Calculated properties

Formula  Space group  System  Theory  Average volume per atom [Å3/atom]  observed
Sr2Pd4As3Pb  P-4m2, #115  -1.5% (110) biaxial strain  r²SCAN  21  -
HfZrGe2O8  Cm, #8  -  SevenNet-0 (machine-learned potential)  13  -
Pb5Se5Te  C2/m, #12  -  r²SCAN  31  -
MoV2C  Cmcm, #63  -  PBEsol  11  -
cobalt (Co)  Pm-3n, #223  -  r2SCAN-L  11  Co (Fm-3m): volume 11.13 Å³/atom (291 K, diffraction)
HfWS3Se  R3m, #160  -  rVV10  21  -
CuAgBiF8  Cm, #8  uniaxially strained by -0.75% along [100]  PBEsol  15  -
Mg4CuGa  I422, #97  -  mBEEF  19  -